Simulation summary

Compound & Space group & Case & Method & Remark & Calculated band gap [eV] & measured \\
\hline
HgTi11B24 & R-3m, No. 166 & - & r²SCAN & - & 0.00 & - \\
In3PtNa3O8 & C2/m, No. 12 & - & HSE06 & - & 3.01 & - \\
iron tetraphosphide (FeP4) & C2221, No. 20 & - & r²SCAN+rVV10 & - & 1.10 & FeP4 (monoclinic, P21/c): band gap 0.32 eV (300 K, thermal gap, twice the resistivity activation energy, resistivity vs temperature) \\
TaBi11Sr8O38 & P2, No. 3 & - & r²SCAN & - & 0.83 & - \\
ordered In0.5Al0.5Sb & P-4m2, No. 115 & - & an optimally tuned hybrid with spin-orbit coupling & - & 1.08 & - \\
GaTi3N2 & P63/mmc & - & r²SCAN & - & 0.00 & - \\
KSn3As3 & Pnma & - & HSE06 & - & 0.87 & - \\
In5NiEu & P4/mmm, No. 123 & - & r²SCAN & - & 0.00 & - \\
VPtO4 & I41md, No. 109 & - & HSE06 & - & 2.10 & - \\
CdZnSeS & R3m & - & G0W0 with spin-orbit coupling & - & 1.85 & Cd0.5Zn0.5S0.5Se0.5 (wurtzite, P63mc): band gap 2.45 eV (film, 300 K, optical transmission) \\
Mg3SeS2 & P-3m1 & - & r²SCAN+rVV10 & - & 2.67 & - \\
LaInO & P4/nmm & - & HSE06 & - & 0.00 & - \\
Al2CaAs2O7 & R-3c, No. 167 & - & r²SCAN & - & 4.73 & - \\
SnIn3O6 & R-3, No. 148 & - & HSE06 & - & 0.00 & - \\
SnHgRb2Te4 & I-42m, No. 121 & - & an optimally tuned hybrid with spin-orbit coupling & - & 1.31 & - \\
Be8Si9Sb15 & C2, No. 5 & spin-restricted & HSEsol & - & 0.00 & - \\
CuMoTi2 & P4/mmm, No. 123 & - & r²SCAN & - & 0.00 & - \\
1T-zirconium diselenide & - & - & DD-r²SCANH with spin-orbit coupling & - & 0.91 & band gap 1.1 eV (1T) \\
InSe3 & P1, No. 1 & - & r²SCAN & - & 0.98 & - \\
hexagonal perovskite Ta4Ba5O15 & - & - & DD-RSH-CAM with spin-orbit coupling & - & 5.55 & band gap 4.06 eV (undoped) \\
Ti15Sr8Ba8SiO48 & I4mm, No. 107 & - & r²SCANh & - & 3.08 & - \\
LaGaTeO6 & P-31c & - & DD-r²SCANH with spin-orbit coupling & - & 6.69 & - \\
Sc2Ti2O7 & C2/m & - & evGW0 & - & 6.46 & - \\
tungsten digermanide (WGe2) & Pnma, No. 62 & - & HSE06 & - & 0.00 & - \\
CaGeN2 & I-42d, No. 122 & - & HSE06 & - & 4.04 & - \\
Cu2GaBS4 & I-4 & - & HSE06 & - & 3.08 & - \\
Al4SiC4 & P63mc, No. 186 & - & DD-r²SCANH & - & 2.24 & band gap 2.4 eV (hexagonal, single crystal, UV-Vis-NIR transmittance) \\
rhombohedral neodymium oxyfluoride & - & - & DD-r²SCANH & 4f levels left out & 7.45 & - \\
YRbCs2Cl6 & Fm-3m, No. 225 & - & DD-r²SCANH with spin-orbit coupling & - & 8.51 & - \\
lithium thiogallate (LiGaS2) & Pna21, No. 33 & - & HSE06 & - & 4.24 & band gap 3.93 eV (300 K, optical absorption) \\
Hg8Mg7SrO16 & C2/m, No. 12 & - & B3LYP & - & 3.76 & - \\
InGa2AlO6 & Pna21 & - & DD-RSH-CAM with spin-orbit coupling & - & 5.69 & - \\